NdCuS2 (space group P21/c) by r2SCAN -> electron effective mass m* 0.48 m0
monoclinic C1 Fe1 K1 O7 P1 (space group P2_1) by r²SCAN+U -> Curie-Weiss temperature θCW -71 K
monoclinic K3 Li1 O4 Pt1 (space group C2/c) by r2SCAN -> ΔHf -1.39 eV/atom
trigonal Mo3 Se4 Te4 W1 (space group P3m1) by r²SCAN+rVV10 -> 5d orbital population per W atom (occupied states) 4.9, normalized first moment of the occupied W 5d projected density of states about the VBM -3.27 eV, 4d orbital population per Mo atom (occupied states) 5.4, normalized first moment of the occupied Mo 4d projected density of states about the VBM -2.56 eV, 5s orbital population per Te atom (occupied states) 1.8, normalized first moment of the occupied Te 5s projected density of states about the VBM -11.29 eV
orthorhombic Ca1 Ge3 S4 (space group Cmcm) by r2SCAN -> volume 22.1 Å3/atom
Ag5PS4Cl2 (space group Amm2) by r2SCAN -> b-axis electron effective mass 0.21 m0, effective electron mass in the c direction 0.30 m0, electron effective mass along a 0.32 m0
anti-bixbyite Zn3N2 by r2SCAN -> G 65.6 GPa, Young's modulus (Y) 172 GPa, Poisson's ratio σ 0.31, ρ 6.49 g/cm³, B 152 GPa, AU 0.15; vs experiment: density = 6.22 g/cm³ (cubic, 298 K)
monoclinic Ag1 Sr1 Zn1 (space group C2/m) by r2SCAN -> unscreened free-electron (Drude) plasma energy 4.36 eV, minimum unscreened ħω_p over polarizations 3.24 eV, lowest plasmon energy 8.88 eV, negative of the ratio of the real to the imaginary part of the permittivity at 633 nm 0.54, solar absorptivity of the opaque material 31 %, VLT (10 nm film) 29 %
tetragonal Cd1 Cu2 S4 Si1 (space group I-42m) by HSE06 -> calculated minimum direct energy gap 2.31 eV, calculated SOC-corrected band gap 2.29 eV; vs experiment: Cd1 Cu2 S4 Si1 (Pmn21): band gap = 2.52 eV (powder, UV/Vis/NIR diffuse reflectance); Cd1 Cu2 S4 Si1 (orthorhombic, Pmn21): band gap = 2.45 eV
Ba3SrSi2 (space group Pmc21) by r2SCAN -> volume 37.5 Å3/atom
orthorhombic Pd8 Se1 Zn2 (space group Immm) by r2SCAN -> ΔHf -0.29 eV/atom
tetragonal Mn1 Nb1 O4 (space group I-4m2) by r²SCAN+U -> ratio of absorption cross-section to particle volume for a small sphere suspended in water at wavelengths of 400 to 700 nm 4.9 μm²/μm³, ratio of absorption cross-section to particle volume for a small sphere suspended in water at wavelengths of 700 to 1350 nm 3.8 μm²/μm³
hexagonal Co1 Ga2 Ti6 (space group P-62m) by r2SCAN -> elastic modulus c11 217 GPa, elastic modulus c12 97.1 GPa, elastic modulus c13 83.2 GPa, elastic modulus c33 189 GPa, elastic modulus c44 73.6 GPa
triclinic Al(C4O4)(OH)·3H2O (space group P-1) by r²SCAN+rVV10 -> Vzz(Al) 0.68 ×10²¹ V/m², electric field gradient asymmetry η at the aluminum nucleus 0.40, magnitude of e²qQ/h at the Al site 2.42 MHz, highest zero-field quadrupole resonance frequency of the Al nuclei 0.705 MHz
monoclinic Ag1 O2 Pd1 (space group C2/m) by r2SCAN -> E(VB) − E(VB−1) 0.42 eV
YNi4Sn (space group Cmmm) by r2SCAN -> CIE 1976 lightness 82, CIELAB a* 0.00, colour coordinate b* 8, colour coordinate C* (CIELAB) 8